DFT results

rubidium azide [R3̄m], on the lattice of KN3 / DFT-r2SCAN / theoretical lowest direct bandgap 4.849 eV
rutile ruthenium dioxide / GFN1-xTB (tight binding) / V/N 10.5 Å3/atom [measured: volume = 10.45 Å³/atom (diffraction)]
CsKRbIrH6 [F-43m] / DFT-PBEsol / polycrystalline shear modulus in the Voigt-Reuss-Hill approximation 11.64 GPa / E_Hill 30.33 GPa / highest Gamma-point phonon wavenumber of the calculated cell 2065 cm-1 / νH 0.303 / longitudinal wave speed cL in a polycrystal 2.973 km s⁻¹ / S-wave velocity of the polycrystalline material 1.580 km s⁻¹
CaPb2SnTe4 [P4/mmm], -1.2% biaxial strain in the (001) plane / DFT-PBEsol (remark: without LO-TO splitting) / highest phonon wavenumber at q = 0 (without LO–TO splitting) 166 cm-1
sodium chloride [P4₂/mnm] / MS1 / V/N 30.7 Å3/atom [measured: NaCl (Fm-3m): volume = 22.19 Å³/atom (diffraction)]
Fe₄Ir [I4/m], +2% uniaxial strain along [110] / DFT-PBEsol / D(E) averaged from about 0.2 eV below to about 0.2 eV above EF 0.954 states/eV per atom / degree of spin polarisation around EF 3.54 % / maximum local spin moment 2.483 Bohr magnetons / energy relative to the unstrained structure 2.756 meV atom⁻¹ / uniaxial stress (tension positive) 3.675 GPa
Sr₂AgMg [Amm2] / LDA+U / theoretical electronic band gap 0.00 eV
lithium thiogallate [I4̄2d] / r²SCAN+D4 / static dielectric constant 7.3
Si₃CGe₂ [I4̄m2] / HSE12s / V/N 17.0 Å3/atom
Cs₂InScS₄ [P3̄m1] / DFT (LDA) / lowest optical phonon frequency at Γ (imaginary shown as negative) 47.69 cm-1
KBaSb [P6₃/mmc] / MN15 / theoretical electronic band gap 1.46 eV
Na₂LaBiSe₂S₂ [P2/m] / DFT (LDA) (remark: doubtful: it includes the strain energy of another functional's geometry) / formation enthalpy -1.27 eV/atom
BaMg2O3 [Immm], at 8 GPa / r²SCAN+D3(BJ) / V/N 12.3 Å3/atom
LiSr2AuO4 [P4/mmm] / DFT-PBEsol (remark: doubtful: two programs disagree under PBEsol) / harmonic mean of the directional hole effective masses 1.252 m_0
RuCo₂Ag [P3m1] / DFT (LDA) / magnetic moment per atom 0.71 μB/atom
TaW3 [P4/mmm] / r²SCAN+rVV10 / formation enthalpy -0.09 eV/atom